Simulation summary

Q: What does optPBE-vdW give for AgIn2PSe2 [I-4m2] (-1% biaxial strain in the (001) plane) (remark: without LO-TO splitting)?
A: The maximum zone-center phonon frequency (no LO-TO splitting) is 297 cm^-1.

Task: estimate the PBEsol result for Mg2Pb3S3Se2 [R-3m] (+1% biaxial strain in the (10-10) plane) (remark: without LO-TO splitting).
Answer: maximum zone-center phonon frequency (no LO-TO splitting) 292 cm^-1

Task: estimate the MACE-MPA-0 (machine-learned potential) result for orthorhombic Zr2Fe [Cmcm, #63] (remark: without LO-TO splitting).
Answer: maximum zone-center phonon frequency (no LO-TO splitting) 204 cm^-1

Q: What does PET-MAD-S 1.6 (machine-learned potential) give for trigonal Sr3SSe2 [P-3m1, #164] (+0.5% axial strain in the [1-100] direction) (remark: without LO-TO splitting)?
A: The maximum zone-center phonon frequency (no LO-TO splitting) is 243 cm^-1.

Q: What does MACE-MPA-0 (machine-learned potential) give for tetragonal TaAu [P4/nmm, #129] (remark: without LO-TO splitting)?
A: The maximum zone-center phonon frequency (no LO-TO splitting) is 124 cm^-1.

Q: What does PBEsol give for orthorhombic In4GaAsBi4 [Imm2, #44] (remark: without LO-TO splitting)?
A: The maximum zone-center phonon frequency (no LO-TO splitting) is 184 cm^-1.

Q: What does PBEsol give for Be2Zn3CdSe2Te4 [C2] (+1% uniaxial strain along [100]) (remark: without LO-TO splitting)?
A: The maximum zone-center phonon frequency (no LO-TO splitting) is 464 cm^-1.

Task: estimate the N12 result for tetragonal FrRbK2OI2 [I4mm, #107] (remark: without LO-TO splitting).
Answer: maximum zone-center phonon frequency (no LO-TO splitting) 279 cm^-1

Task: estimate the SevenNet-l3i5 (machine-learned potential) result for VSi2 [Fddd] (-1% biaxial strain in the (100) plane) (remark: without LO-TO splitting).
Answer: maximum zone-center phonon frequency (no LO-TO splitting) 455 cm^-1

Q: What does HSE06 give for SnZn3Se2STe [Cm] (remark: without LO-TO splitting)?
A: The maximum zone-center phonon frequency (no LO-TO splitting) is 287 cm^-1.

Q: What does rev-vdW-DF2 give for monoclinic Pd2Te2IBr3 [Pm, #6] (remark: without LO-TO splitting)?
A: The maximum zone-center phonon frequency (no LO-TO splitting) is 208 cm^-1.

Task: estimate the MACE-MPA-0 (machine-learned potential) result for orthorhombic Mg3RhGa2 [Immm, #71] (+1% axial strain in the [100] direction) (remark: doubtful: it relaxed to a cell whose proportions differ from the given one's by over 8%; without LO-TO splitting).
Answer: maximum zone-center phonon frequency (no LO-TO splitting) 269 cm^-1

Task: estimate the rVV10 result for Sn2HfF8 [C2/m] (remark: without LO-TO splitting).
Answer: maximum zone-center phonon frequency (no LO-TO splitting) 576 cm^-1

Task: estimate the r²SCAN result for orthorhombic SnPtTe4 [Imma, #74] (remark: without LO-TO splitting).
Answer: maximum zone-center phonon frequency (no LO-TO splitting) 175 cm^-1

Q: What does r²SCAN give for monoclinic Cs2Zn2SnTe4 [C2/m, #12] (remark: without LO-TO splitting)?
A: The maximum zone-center phonon frequency (no LO-TO splitting) is 193 cm^-1.

Task: estimate the SOGGA result for Ta2Al [I4/mmm] (remark: without LO-TO splitting).
Answer: maximum zone-center phonon frequency (no LO-TO splitting) 313 cm^-1

Q: What does PBEsol give for tetragonal AgAuCdGeTe4 [I-4, #82] (remark: without LO-TO splitting)?
A: The maximum zone-center phonon frequency (no LO-TO splitting) is 204 cm^-1.

Q: What does MACE-MPA-0 (machine-learned potential) give for tetragonal NbMnRu2 [P4/mmm, #123] (remark: without LO-TO splitting)?
A: The maximum zone-center phonon frequency (no LO-TO splitting) is 236 cm^-1.

As measured, MgSiO3 (R-3) has a highest zone-centre phonon of 802 cm⁻¹ (powder, 293 K, Raman spectroscopy).
Q: What does PET-OMat-S (machine-learned potential) give for MgSiO3 [R3c] (remark: without LO-TO splitting)?
A: The maximum zone-center phonon frequency (no LO-TO splitting) is 813 cm^-1.

Task: estimate the r²SCAN result for monoclinic LuHOSe [P2_1/m, #11] (remark: without LO-TO splitting).
Answer: maximum zone-center phonon frequency (no LO-TO splitting) 3623 cm^-1

Q: What does PET-OMat-S (machine-learned potential) give for TaPd [P4/nmm] (-3% biaxial strain in the (001) plane) (remark: without LO-TO splitting)?
A: The maximum zone-center phonon frequency (no LO-TO splitting) is 207 cm^-1.

Task: estimate the PBEsol result for trigonal TiNb2V2N5 [P3m1, #156] (remark: without LO-TO splitting).
Answer: maximum zone-center phonon frequency (no LO-TO splitting) 656 cm^-1

Q: What does r²SCAN give for rhombohedral In3Ga2P3Sb2 [R3m, #160] (+2% axial strain in the [1-100] direction) (remark: without LO-TO splitting)?
A: The maximum zone-center phonon frequency (no LO-TO splitting) is 352 cm^-1.

Task: estimate the SevenNet-l3i5+D3(BJ) (machine-learned potential) result for Sb2Se2Te [R3m] (-1.2% uniaxial strain along [1-100]) (remark: without LO-TO splitting).
Answer: maximum zone-center phonon frequency (no LO-TO splitting) 193 cm^-1